DFT results

DFT-PBE gives RuCo3GeSi3 (#146) (+0.8% uniaxial deformation along [11-20]) a density of states within about 0.2 eV of the Fermi level of 0.573 states/eV per atom, a spin polarisation near the Fermi level of -54.30 %, a largest spin moment on one atom of 0.311 μB, an energy relative to the unstrained cell of 0.584 meV/atom and a uniaxial stress, positive in tension of 1.859 GPa. DFT-PBEsol gives LiAlO2 (P3m1) a density of 2.749 g/cm³, a mean distance to the nearest neighbour of 1.773 Å, a lattice constant a of 3.047 Å, a lattice constant c of 4.950 Å and a mean distance from the Li site to its 4 nearest neighbours of 1.907 Å. As measured, LiAlO2 (γ, P41212) has a density of 2.605 g/cm³. DFT (LDA) predicts that Na2ZnTe2 (sodium zinc telluride) (#14) has a volume of 27.4 Å³ per atom. PET-OMat-S+D3(BJ) (machine-learned potential) gives Ta2Mo2O11 (R-3m) (+2.25% uniaxial strain along [11-20]) a volume of 15.7 Å³ per atom. DFT (LDA) predicts that NbVS3Te (#156) has a volume of 18.8 Å³ per atom. DFT (r2SCAN) predicts that WTi3Si4 (tungsten titanium silicide) (#25) has a longest distance from Si to its first shell of neighbours of 3.003 Å. DFT-PBE predicts that K2PdC2 (potassium palladium carbide) (#164) (+1.2% uniaxial deformation along [0001]) (remark: without LO-TO splitting) has a highest zone-center phonon frequency of 1809 cm⁻¹. As measured, unstrained K2PdC2 (P-3m1) has a highest zone-centre phonon of 1850 cm⁻¹ (powder, Raman). DFT-PBE gives LaYO3 (P3m1) (+0.75% biaxial strain in the (10-10) plane) an energy relative to the unstrained cell of 0.301 meV/atom and a mean in-plane stress, positive in tension of 0.520 GPa. DFT (r2SCAN) gives Cs2InSbBr6 (#225) (biaxially strained by -2% in the (111) plane) an energy relative to the unstrained cell of 1.924 meV/atom and a mean in-plane stress, positive in tension of -0.393 GPa. PET-MAD-S 1.6 (machine-learned potential) predicts that Cd4ZnSe5 (cadmium zinc selenide) (#44) has a volume of 27.5 Å³ per atom. DFT-PBEsol predicts that Pb2SbCl (P3m1) (remark: without LO-TO splitting) has a highest zone-center phonon frequency of 130 cm⁻¹. optB88-vdW gives the Ba-Nb-Mn-Bi compound BaNbMnBi2 (#119) a density of states within about 0.2 eV of the Fermi level of 0.520 states/eV per atom, a spin polarisation near the Fermi level of -42.39 % and a largest spin moment on one atom of 3.099 μB.